DFT results

At the GGA-PBEsol level, AlGa2F9 [P-3m1, trigonal] shows a static permittivity of 5.9.
At the GGA-PBEsol level, cubic CsO4Cl [F-43m, cubic] shows a volume of 19.8 Å³ per atom. In experiments on it, the volume is 21.01 Å³/atom (diffraction).
According to r2SCAN+D3(BJ)-ATM, Cl substituting for O (site 1 of 2) in MgSb2O6 [P42/mnm] (1 in 24) has a substitution energy of 4.49 eV.
According to RPBE, Ta2W3Mo [Cmm2, orthorhombic] has a density of states within about 0.4 eV of the Fermi level of 0.552 states/eV per atom.
At the GGA-PBE level, the (11-20) surface of InGaMgO4 [R3m] (8.4 Å film) shows a computed band gap of 1.83 eV.
At the PET-OMat-S+D3(BJ) (machine-learned potential) level, GeSiO4 [P-42_1m, tetragonal] shows a volume of 8.7 Å³ per atom.
At the GGA-PBE level, a Cu-for-Ni substitution in perovskite KNiF3 (1-in-6 replacement) shows a net spin moment of the cell of 1 μB and a largest spin moment on one atom of 1.529 μB.
According to r²SCAN, a Ga-for-Cd substitution in CdCr2S4 [I4_1/amd, tetragonal] (1-in-4 replacement) (remark: doubtful: the moment doesn't fit the electron count, so bands are partly filled on this k-mesh) has a net spin moment of the cell of 24.89 μB and a largest spin moment on one atom of 3.162 μB.
According to DFT-LDA, the (11-20) face of CdZnS2 [R3m, rhombohedral] (7.9 Å thick film) (remark: doubtful: it includes the strain energy of another functional's geometry) has a surface energy of 0.60 J/m².
According to TPSS, MnFe4B2Si [I4/mcm, tetragonal] (remark: doubtful: it includes the strain energy of another functional's geometry) has an energy of formation of -0.40 eV per atom.
At the DFT-LDA level, CsRbSnI6 [F-43m, cubic] (remark: doubtful) shows a shear modulus (Hill average) of 5.43 GPa, a Young's modulus (Hill average) of 14.74 GPa and a Poisson's ratio (Hill average) of 0.356.
According to LDA (VWN), ZnSnTe2 [P4/mmm, tetragonal] (remark: doubtful) has a density of states within about 0.4 eV of the Fermi level of 0.296 states/eV per atom.
At the DFT-LDA level, Nb3WSi8 [Immm, orthorhombic] shows a density of states within about 0.4 eV of the Fermi level of 0.288 states/eV per atom.
According to GGA-PBEsol, TiAuAg2 [P4/mmm] has a lattice constant a of 3.363 Å, a lattice constant c of 5.918 Å, a density of 11.42 g/cm³, a mean distance to the nearest neighbour of 2.800 Å and a shortest distance between two atoms of 2.799 Å.
At the GGA-PBEsol level, a slab cut parallel to the (10-11) plane of ThCu2 (~10 Å thick) shows a density of states within about 0.2 eV of the Fermi level of 0.831 states/eV per atom.
At the r2SCAN+D3(BJ)-ATM level, the (110) face of antifluorite K2O [Fm-3m, cubic] (11.2 Å thick film) shows an ionization potential of 2.52 eV.